DFT results

Within DFT-HSE06, Ni$_2$AuSn$_2$ (P3m1) (remark: without LO-TO splitting) is found to have a top zone-centre optical mode of 238 cm-1.

BaPdPt$_2$O$_6$ (Cmmm) was studied in DFT-HSE06 (remark: without LO-TO splitting), where its top zone-centre optical mode equals 731 cm-1.

MoN (P63/mmc) was studied in SevenNet-0 (machine-learned potential) (remark: without LO-TO splitting), where its top zone-centre optical mode equals 516 cm-1.

Within DFT-PBEsol, MgSc$_2$Sn (P4/mmm) (remark: without LO-TO splitting) is found to have a top zone-centre optical mode of 277 cm-1.

Within DFT-r2SCAN, Ta$_4$W (R$\bar{3}$m) (uniaxial strain ∥ [11$\bar{2}$0]: -1.5%) (remark: without LO-TO splitting) is found to have a top zone-centre optical mode of 177 cm-1.

Al$_2$SiO$_5$ (Cmcm) (keeping the Al$_2$TiO$_5$ lattice) was studied in r2SCAN+D3(BJ) (remark: without LO-TO splitting), where its top zone-centre optical mode equals 903 cm-1.

Sc$_2$HfN (Immm) (biaxially strained by -1.2% in the (001) plane) was studied in DFT-r2SCAN (remark: without LO-TO splitting), where its top zone-centre optical mode equals 519 cm-1.

Within PET-OMat-S (machine-learned potential), CrSi$_2$ (chromium disilicide) (Fddd) (biaxially strained by +3% in the (001) plane) (remark: without LO-TO splitting) is found to have a top zone-centre optical mode of 493 cm-1. When unstrained CrSi2 (P6422) is measured, the highest zone-centre phonon is 456 cm⁻¹ (single crystal, 295 K, circularly polarised Raman).

CdV$_2$O$_6$ (cadmium metavanadate) (Amm2) was studied in DFT-r2SCAN (remark: without LO-TO splitting), where its top zone-centre optical mode equals 1068 cm-1.

Within r2SCAN+rVV10, ordered SnS$_{0.5}$Te$_{1.5}$ (P$\bar{3}$m1) (keeping the Mo$_2$STe$_3$ lattice) (remark: without LO-TO splitting) is found to have a top zone-centre optical mode of 373 cm-1.

ordered Cd$_{0.5}$Zn$_{0.5}$S$_{0.75}$Se$_{0.25}$ (R3m) was studied in DFT-r2SCAN (remark: without LO-TO splitting), where its top zone-centre optical mode equals 328 cm-1.

CdBeSe2 (I-42d) was studied in DFT-r2SCAN (remark: without LO-TO splitting), where its top zone-centre optical mode equals 489 cm-1.

Within BEEF-vdW, TiSeTe (P$\bar{3}$m1) (remark: without LO-TO splitting) is found to have a top zone-centre optical mode of 280 cm-1.

Sc$_2$PBi (P6$_3$/mmc) was studied in DFT-HSE06 (remark: without LO-TO splitting), where its top zone-centre optical mode equals 293 cm-1.

Mg2Cd3Se3Te2 (R3m) was studied in DFT-r2SCAN (remark: without LO-TO splitting), where its top zone-centre optical mode equals 315 cm-1.

ZnTe (zinc telluride) (uniaxial strain ∥ [111]: -0.8%) was studied in DFT-PBEsol (remark: without LO-TO splitting), where its top zone-centre optical mode equals 185 cm-1. When unstrained ZnTe (zinc blende, F-43m) is measured, the highest zone-centre phonon is 177 cm⁻¹ (single crystal, 300 K, off-resonance Raman).

MoW$_2$N$_3$ (R32) was studied in HSE12s (remark: without LO-TO splitting), where its top zone-centre optical mode equals 542 cm-1.

KYS$_2$ (R$\bar{3}$m) was studied in r2SCAN+D3(BJ)-ATM (remark: without LO-TO splitting), where its top zone-centre optical mode equals 278 cm-1.

AgSbS$_2$ (silver antimony sulfide) (Pnma) was studied in DFT-PBEsol (remark: without LO-TO splitting), where its top zone-centre optical mode equals 327 cm-1.

K$_2$ZrWO$_6$ (Fm$\bar{3}$m) was studied in DFT-PBEsol (remark: without LO-TO splitting), where its top zone-centre optical mode equals 901 cm-1.

Within HISS, Pd$_2$InF$_8$ (C2/m) (remark: without LO-TO splitting) is found to have a top zone-centre optical mode of 633 cm-1.

Within DFT-PBEsol, Al3N2As (P63mc) (remark: without LO-TO splitting) is found to have a top zone-centre optical mode of 690 cm-1.

HfAu$_4$ (I4/m) was studied in DFT-r2SCAN (remark: without LO-TO splitting), where its top zone-centre optical mode equals 137 cm-1.

InGa$_2$P$_3$ (I$\bar{4}$m2) (biaxially strained by +2.4% in the (001) plane) was studied in DFT-PBEsol (remark: without LO-TO splitting), where its top zone-centre optical mode equals 343 cm-1.

Within DFT-r2SCAN, inverse perovskite Sc$_3$InN (-3.6% axial strain along [110] at fixed cross-section) (remark: without LO-TO splitting) is found to have a top zone-centre optical mode of 528 cm-1.

AuAgCl$_6$ (P312) was studied in SevenNet-0 (machine-learned potential) (remark: without LO-TO splitting), where its top zone-centre optical mode equals 233 cm-1.

Within DFT-PBEsol, Ni2In-type MnPtGa (remark: without LO-TO splitting) is found to have a top zone-centre optical mode of 255 cm-1.

Ba$_2$ScAgO$_4$ (P4/mmm) was studied in DFT-r2SCAN (remark: without LO-TO splitting), where its top zone-centre optical mode equals 609 cm-1.

As$_2$Se$_3$ (arsenic triselenide) (C2/m) (uniaxial strain ∥ [100]: +1.5%) was studied in HSE06+D3(BJ) (remark: without LO-TO splitting), where its top zone-centre optical mode equals 263 cm-1.

α-diplatinum silicide ([110], [001] shear strain component = +3.6%) was studied in DFT-r2SCAN (remark: without LO-TO splitting), where its top zone-centre optical mode equals 351 cm-1.

Within HSE06+D3, CuC$_2$N$_3$ (copper(I) dicyanamide) (Cmcm) (remark: without LO-TO splitting) is found to have a top zone-centre optical mode of 2495 cm-1. When it is measured, the highest zone-centre phonon is 2294 cm⁻¹ (powder, Raman and infrared spectroscopy).

Within DFT-PBEsol, CsRb2Au3Sb2 (R-3m) (remark: without LO-TO splitting) is found to have a top zone-centre optical mode of 189 cm-1.